{"compound": "TiMo3Se3Te5", "space_group": "P1", "method": "r2SCAN+rVV10", "unit cell dimension a [Å]": 3.489, "lattice constant b [Å]": 6.065, "length of lattice vector c [Å]": 14.07}
{"compound": "TiIn3", "space_group": "I4/mmm", "system": "(100) surface, 8.3 Å film", "method": "HISS", "N(E) within ~0.2 eV of EF [states/eV per atom]": 0.618}
{"compound": "Zn₃Se₂Te", "space_group": "P6₃mc, hexagonal", "system": "(101̄0) facet, film 10.6 angstroms in thickness", "method": "r2SCAN meta-GGA", "ionization potential (IP) [eV]": 5.4}
{"compound": "Sn₃Ru₂Ti₃", "space_group": "P6̄2m, hexagonal", "system": "(101̄0) facet, film 12.6 angstroms in thickness", "method": "r2SCAN meta-GGA", "average distance from each atom to its closest neighbor [Å]": 2.632, "z_max − z_min of the slab's atomic positions [Å]": 11.11, "shortest interatomic distance [Å]": 2.440}
{"compound": "Ir₂ZrSi", "system": "(001) slab, ~10 Å thick, indexed on the ordered crystal's axes", "method": "HSE06 hybrid DFT", "workfunction [eV]": 4.4}
{"compound": "AgMn₂Hf₃", "space_group": "P4/mmm, tetragonal", "system": "(110) facet, film 4.4 angstroms in thickness", "method": "WC", "remark": "doubtful: it includes the strain energy of another functional's geometry", "surface energy γ [J m-2]": 2.1}
{"compound": "CoPS (cobalt phosphosulphide)", "space_group": "Pmn2₁, orthorhombic", "system": "(100) facet, film 13.4 angstroms in thickness", "method": "HISS", "ionization potential (IP) [eV]": 5.5}
{"compound": "Ag₆SiSO₈", "space_group": "I4₁/amd, tetragonal", "system": "point defect Hg_Ag (5-fold site), site fraction 1/12", "method": "r2SCAN+D3(BJ)", "energy of substitution [eV]": 0.3}
{"compound": "trirutile-type nickel tantalate", "system": "point defect Sc_Ta, site fraction 1/8", "method": "HSE06 hybrid DFT", "calculated energy separation between the highest filled and lowest empty states [eV]": 1.506, "net spin magnetization integrated over the cell [Bohr magnetons]": 6, "largest local magnetic moment (spin contribution) [Bohr magnetons]": 1.746}
{"compound": "Zn₃CdMg₃O₇", "space_group": "Cm, monoclinic", "system": "point defect V_Zn⁰ (site 3 of 3), 28-atom cell, chemical potentials of the pure elements", "method": "DFT (PBEsol)", "formation energy E_f [eV]": 6.0}
{"compound": "Sb2SeTe2", "space_group": "P-1", "system": "neutral Sb vacancy (next to 1 Se and 5 Te), 30-atom cell", "method": "HSE06+D3(BJ)", "calculated max. energy gap near EF [eV]": 0.487, "calculated energy separation between the highest filled and lowest empty states [eV]": 0.000, "measured": "undoped Sb2SeTe2 (alloy, R-3m): band gap = 0.42 eV (98 K, FTIR)"}
{"compound": "Bi₂In₂S₂SeTe₃", "space_group": "Imm2, orthorhombic", "method": "r2SCAN meta-GGA", "remark": "doubtful: the cell and its end members may not have kept one structure", "mixing energy relative to In₄S₂SeTe₃ and Bi₄S₂SeTe₃ in the Imm2 structure [meV per atom]": 15.62}